DFT results

[r²SCAN] CsCl-type TiRu(211) slab: work function φ = 3.65 eV
[r2SCAN+rVV10] SrCu2Sb2(111) slab [P4/nmm]: work function φ = 4.14 eV
[r2SCAN+rVV10] cubic double perovskite Ba2YbTaO6: volume = 14.7 Å³/atom; vs experiment: volume = 14.77 Å³/atom (diffraction)
[r2SCAN+rVV10] LiTi3Te6 [P-3m1]: ΔE_f = -0.89 eV/atom
[the study of doping limits (r2SCAN+rVV10, against HSE06's band edges)] Ruddlesden-Popper Ca3Ti2O7: depth of the n-type pinning level below the bottom of the conduction band = -0.94 eV, p-type doping limit above the VBM = 1.37 eV
[r²SCAN] Nb4N5 [I4/m]: ΔE_f = -1.23 eV/atom
[r²SCAN] Cu2ZnSnTeSe3 [Cm], elements: metals: minimum anti-site pair energy = 0.12 eV
[r²SCAN] Hf4ZrC4(001) slab [C2/m], slab: large: fluorine adsorption energy calculated with the r²SCAN functional = -3.439 eV
[r²SCAN] Hf2ZrSnN [Cmcm]: shear elastic modulus = 62 GPa, modulus of elasticity = 165 GPa
[r²SCAN] Bi8CuAl7(BO3)16 [P1]: ΔE_f = -2.36 eV/atom
[r²SCAN] MnCoGe4 [I4/m], isolated Al solute atom: Al solution energy E_sol = -0.68 eV, aluminum solution energy E_sol at saturation = -0.02 eV, misfit volume of Al = -1.5 Å3
[r²SCAN] BiWO2 [P2/c]: ΔE_f = -1.01 eV/atom
[r²SCAN] YPdIn [P-62m]: mass per unit volume = 7.89 g/cm^3, decomposition energy ΔE_d (compound minus competing phases) = -44 meV/atom, cohesive energy per atom = 4.44 eV/atom, Fermi-level density of states = 0.76 per eV per atom
[r²SCAN] GdFeSi [P4/nmm]: maximum local magnetic moment = 7.20 μB, magnetization = 1.67 T; vs experiment: saturation moment per atom = 2.37 μB (PbFCl type)
[r²SCAN] Ba9Y2Si6O24 [R-3]: shear elastic modulus = 48 GPa, modulus of elasticity = 120 GPa
[r2SCAN+rVV10] Cr2NbO8 [C2/m], (10-1) surface (remark: perhaps lowered by a distortion): E_surf = 0.44 J/m^2
[r2SCAN+rVV10] Li2Ni2C [P4/mmm]: ΔE_f = -0.04 eV/atom
[r²SCAN] ScRhSb [F-43m], (100) surface: E_surf = 1.29 J/m^2
[r²SCAN] Zr2TcTl(001) slab [P4/mmm]: E_surf = 1.16 J/m^2
[r²SCAN] SmGd3Al4O12 [Pm]: volume = 10.4 Å³/atom
[a hydrogen-like model (on r2SCAN's band mass)] rock-salt BaO [Fm-3m], interstitial Ag (remark: a hydrogen-like estimate): donor level below the CBM = 0.00 eV, trap depth of the deepest defect level, relative to the nearest band edge = 0.00 eV
[r²SCAN] Sc6TeSe5(131) slab [C2/m]: work function φ = 2.87 eV
[r2SCAN+U] Sr4MnTi3O12 [Im-3m]: shear elastic modulus = 124 GPa, modulus of elasticity = 306 GPa
[r²SCAN] BaAu [Pnma], (102) surface: E_surf = 0.46 J/m^2